At the r²SCAN level, Cu2GaBS4 (I-4) shows a bulk modulus of 101 GPa.
According to r²SCAN, SnLi2TeO6 (Pnn2) has a bulk modulus of 111 GPa.
According to r²SCAN, AlAg3Sc4 (P4/mmm) has a bulk modulus of 87 GPa.
At the GGA-PBEsol level, CrScC2 (Pnma) shows a bulk modulus of 233 GPa.
At the r²SCAN level, Al5AgSc (P4/mmm) shows a bulk modulus of 90 GPa.
At the r2SCAN+rVV10 level, CdCeCsTe3 (Cmcm) shows a bulk modulus of 20 GPa.
According to r²SCAN, Mo2Ga2C (P63/mmc) has a bulk modulus of 166 GPa. As measured, it has a bulk modulus of 139 GPa (synchrotron X-ray diffraction in a diamond anvil cell).
According to r²SCAN, Al3Hf4 (P6/mmm) has a bulk modulus of 123 GPa.